Simulation summary

TiRuNi₂Si₅ (P3m1) by r²SCAN-L (remark: doubtful: it includes the strain energy of another functional's geometry) → formation energy -0.35 eV per atom
Pt3Pd2Cu (P-3m1), at 6 GPa by DFT (r2SCAN) → a 2.722 angstrom, unit-cell parameter c 13.35 angstrom, crystal density 16.70 g/cm³, mean nearest-neighbour (NN) spacing 2.665 angstrom, d_min(Pd–first shell) 2.722 angstrom, longest Pd bond length in the first coordination shell 2.792 angstrom
K3TeO3F3 (R3) by SevenNet-l3i5 (machine-learned potential) (remark: without LO-TO splitting) → highest Γ-point phonon frequency 742 1/cm
MgTi₂C (R3̄m) by vdW-DF-cx → theoretical bandgap energy 0.00 eV
C3Se8 (P-1) by rVV10 → theoretical E_g (direct) 1.065 eV
Ni₆ZnIn (P6̄m2), alternating spin-up and spin-down (0001) planes by DFT (PBEsol) → theoretical bandgap energy 0.00 eV
SnSSe (Pm) by r²SCAN+D3(BJ) → formation energy -0.50 eV per atom
Ca4Ni4Si3Ge (R3) by DFT-LDA → volume 18.2 A^3/atom
Pb₄GeSe₂Te₃ (I4mm) by r²SCAN+rVV10 → volume 31.0 A^3/atom
manganese germanium nitride (P6₃/mmc) by HISS → shear sound speed (polycrystalline) 5.077 km/s, Debye temperature derived from elastic moduli 763.2 K
CaAuGa₆ (P4/mmm) by DFT (r2SCAN) → formation energy -0.35 eV per atom
ordered ZrPtSi₀.₂₅Ge₀.₇₅ (Pm) by hybrid DFT (HSE06) → volume 16.8 A^3/atom
C₁₀H₈Br₂Cl₂N₂Pt (P1̄) by DFT (r2SCAN) → theoretical E_g (direct) 2.319 eV
chalcopyrite cadmium tin arsenide, (110) plane strained biaxially by +0.75% by DFT (r2SCAN) → energy relative to the unstrained structure 0.909 meV/atom, ⟨σ_∥⟩ (tension positive) 0.768 GPa
massicot (lead(II) oxide) by hybrid DFT (HSE06) → strong-absorption onset (α = 10 μm⁻¹) 3.501 eV, 589 nm reflectivity 18.34 %, index of refraction at 589 nm 2.498, extinction coefficient κ (λ = 589 nm) 0.000, index of refraction at 193 nm 1.913, extinction coefficient κ (λ = 193 nm) 1.475 [experiment: refractive index = 2.61 (mineral optics)]
indium(III) chloride, free-standing 2D crystal, using the InBr₃ cell parameters by HSEsol (remark: doubtful) → direction-averaged hole mass m_h (harmonic mean) 5.778 m_e
BiMoN₃ (Ama2) by BEEF-vdW → volume 16.1 A^3/atom
C7H3ClN2O2 (P-1), -1.6% uniaxial strain along [010] by HSE06+D3 → longest O bond length in the first coordination shell 1.222 angstrom
RhAlCu2 (Pmm2) by DFT (r2SCAN) → density of states within about 0.2 eV of the Fermi energy 0.384 states/eV per atom
Hf₂Al₂C (R3̄m) by DFT-LDA → volume 17.1 A^3/atom
Mo4TiSe8Te2 (P3m1) by v2-sregTM → density of states within about 0.4 eV of the Fermi energy 0.500 states/eV per atom
Fe3CoPt2 (P2/m), -3.6% biaxial strain in the (010) plane by EAM (force field) → volume 11.9 A^3/atom
V2MnSn5Si (C2), +2.4% biaxial strain in the (001) plane by PBEsol+DMFT → largest local d moment surviving at long times in the paramagnet 3.066 μB, largest instantaneous d-electron local moment 3.309 μB
Cs₂CdSnTeSe₃ (Cmm2) by DFT (r2SCAN) → effective mass of electrons 0.86 m_e